r²SCAN+rVV10 run on Ge3Sc2Se2Te4 (space group R3m) finished: V/N = 27 A^3/atom
DFT-PBEsol run on Ga2Al3O8 (space group C2/m) finished: V/N = 10 A^3/atom
DFT-r2SCAN run on SiGe (space group P3m1) finished: V/N = 21 A^3/atom
WC run on MgLiKTe2 (space group I-4m2) finished: V/N = 30 A^3/atom
DFT (LDA) run on AlGaN2 (space group P4/nmm), -0.8% isotropic strain within the (001) plane finished: V/N = 9 A^3/atom
DFT-r2SCAN run on In3Ru (space group P4_2/mnm) finished: V/N = 22 A^3/atom
PET-OMat-S (machine-learned potential) run on Pt9NiMn2 (space group P-3m1), +2.4% isotropic strain within the (0001) plane finished: V/N = 15 A^3/atom
DFT-PBEsol run on AlGaP2 (space group Pmn21) finished: V/N = 21 A^3/atom
r²SCAN+SOC run on Al3Au4Ti (space group P4/mmm) finished: V/N = 16 A^3/atom
N12 run on Ga2Cu2STe3 (space group C2), -1% isotropic strain within the (001) plane finished: V/N = 24 A^3/atom
DFT-r2SCAN run on Pd4Mo (space group I4/m), +2% isotropic strain within the (001) plane finished: V/N = 15 A^3/atom
DFT-PBEsol run on NbZrCSi (space group P-3m1) finished: V/N = 15 A^3/atom
HISS run on Co9MoV2 (space group P-3m1) finished: V/N = 10 A^3/atom
DFT-HSE06 run on FeBaSO (space group P2_1/m) finished: V/N = 20 A^3/atom
PET-OMAD-S (machine-learned potential) run on Ca3SiO (space group Imma) finished: V/N = 20 A^3/atom [measured: Ca3SiO (Pnma): volume 20.98 Å³/atom (diffraction)]
DFT-PBEsol run on InYGe2O7 (space group C2), +1% isotropic strain within the (001) plane finished: V/N = 14 A^3/atom
DFT-r2SCAN run on Sr3MgAg2 (space group P4/mmm) finished: V/N = 32 A^3/atom
r²SCAN+SOC run on CsHS3 (space group P21) finished: V/N = 28 A^3/atom
optPBE-vdW run on GaAl3Mg4As4O4 (space group P1) finished: V/N = 17 A^3/atom
MACE-MPA-0+D3(BJ) (machine-learned potential) run on KCsH2 (space group R3m) finished: V/N = 26 A^3/atom
DFT-r2SCAN run on SnPb4Se3Te2 (space group R3m) finished: V/N = 31 A^3/atom
DFT-PBEsol run on zinc-blende aluminum arsenide, +0.5% isotropic strain within the (111) plane finished: V/N = 23 A^3/atom [measured: unstrained AlAs (F-43m): volume 22.67 Å³/atom (diffraction)]
rVV10 run on HfPtS4 (space group P-3m1) finished: V/N = 21 A^3/atom
DFT-r2SCAN run on AgRh2La2 (space group P2/m), -2.4% isotropic strain within the (001) plane finished: V/N = 23 A^3/atom